Ga₈Sb₇As (space group F-43m) was studied in HSE06, where its calculated energy band gap equals 0.3 eV.

Within SCAN, MgZn₃S₄ (space group P-43m) (biaxial ε_∥ = -1.5%, (001) plane) is found to have a calculated energy band gap of 3.0 eV. Experimentally, Zn0.75Mg0.25S (alloy, P63mc) has a band gap of 3.95 eV (film, 300 K, optical transmission).

Within HSE12, Sn4CGe3 (space group P-4m2) is found to have a calculated energy band gap of 0.0 eV.

Within HSE06, LuBi₂O₄Cl (space group P4/mmm) is found to have a calculated energy band gap of 2.5 eV.